Calculated properties

PBE gives a neutral Ta vacancy (site 1 of 2) in HfTiTa2Si8 (Pm) (24-atom cell, from the pure elements) a defect formation energy of 1.1 eV.
Experimentally, Pd (fcc, Fm-3m) has a mean surface energy of 2.1 J/m². PBEsol predicts that the (110) surface of Pd (Fm-3m) (7.0 Å film) (remark: doubtful: it includes the strain energy of another functional's geometry) has a surface energy of 1.9 J/m2.
LDA gives the (010) facet of Ti7Hf2 (Amm2) (20.4 Å film) a work function of 4.5 eV.
PBE gives the neutral point defect Vac_O (next to 3 Lu and 1 V) in VFeLuO4 (R3m) (28-atom cell) a mean outward shift of the defect site's first shell of neighbours of -0.042 Å and a largest shift of a host atom of 0.162 Å.
r²SCAN gives the point defect Mg_Ga (site 2 of 4) in Ga4N3P (P3m1) (1 in 16) a substitution energy of -1.4 eV.
Measurements on the (0001) surface of Co (P63/mmc) find a work function of 5.1 eV (hcp, (0001) face, 300 K, photoemission). PBEsol predicts that the (0001) facet of α-Co (P63/mmc) (4.0 Å film) has a work function of 5.1 eV.
HSE06 gives SnSi5Ge6 (Pm) a calculated band gap of 0.8 eV.
PBE+D3(BJ) predicts that a 2D form of ordered WSe1.75S0.25 (R3m) (2 layers) (remark: doubtful) has an ionization energy of 4.8 eV.
PBE+D3(BJ) gives a neutral In vacancy in a sheet of BiInSe3 (20-atom cell) a largest spin moment on one atom of 0.367 μB.
PBEsol predicts that the point defect F_C (site 1 of 2) in Zr4HfC2N3 (Cm) (1 in 6) has a substitution energy of -2.8 eV.
PBE predicts that the (110) facet of NiPt2Pd (Pmmm) (8.9 Å film) has a mean distance to the nearest neighbour of 2.666 Å, a distance between the film's outermost nuclei of 6.856 Å and a shortest distance between two atoms of 2.622 Å.
mBJ gives the neutral point defect V_O (site 4 of 4) in NbTaY2O8 (C2) (24-atom cell) a calculated widest gap near the Fermi level of 2.859 eV and a calculated gap between filled and empty levels of 1.456 eV.
PBE predicts that the (111) surface of cubic SrF2 (Fm-3m) (16.9 Å film) has a mean distance to the nearest neighbour of 2.526 Å, a distance between the film's outermost nuclei of 15.18 Å and a shortest distance between two atoms of 2.516 Å.
When MnCo2Si (Fm-3m) is measured, the band gap is 0 eV (full-Heusler, metallic, no gap). vdW-DF2 predicts that Heusler MnCo2Si (Fm-3m) has a calculated band gap of 0.0 eV.
SevenNet-l3i5 (machine-learned potential) predicts that the (11-20) surface of MgSnAs2 (R3m) (8.6 Å film) has a surface energy of 0.4 J/m2.
PBE gives ordered Sc0.5In0.5N (R-3m) an elastic constant C13 of 88.10 GPa, an elastic constant C33 of 338.9 GPa and an elastic constant C44 of 76.52 GPa.
LDA gives Al4CuRu (I422) an energy of formation of -0.3 eV/atom.
PET-OMAD-S (machine-learned potential) gives ordered PbS0.4Se0.6 (C2/m) a lowest optical phonon at the zone centre (negative if imaginary) of 34.12 cm⁻¹.
HSE06@PBE predicts that a sheet of WSSe (R3m) (3 layers) (remark: doubtful) has an ionization energy of 4.0 eV.
WC gives a (111) film of MnNi3 (about 8 Å thick, with Pd for the outermost Ni) a net moment of 1.2 μB/atom.
PBE gives Pb3SnMgSe3Te2 (Cm) a volume of 30 Å³/atom.
r²SCAN gives the point defect Sn_Al (next to 3 As and 1 P) in Al2In2P3As (R3m) (1 in 8) a calculated widest gap near the Fermi level of 1.056 eV and a calculated gap between filled and empty levels of 0.000 eV.
PET-OMat-S (machine-learned potential) gives the (100) facet of TaTiSi2 (Immm) (5.3 Å film) a surface energy of 1.9 J/m2.
SCAN gives the (11-20) facet of ordered AlAs0.5Sb0.5 (R3m) (12.6 Å film) an ionization energy of 5.2 eV.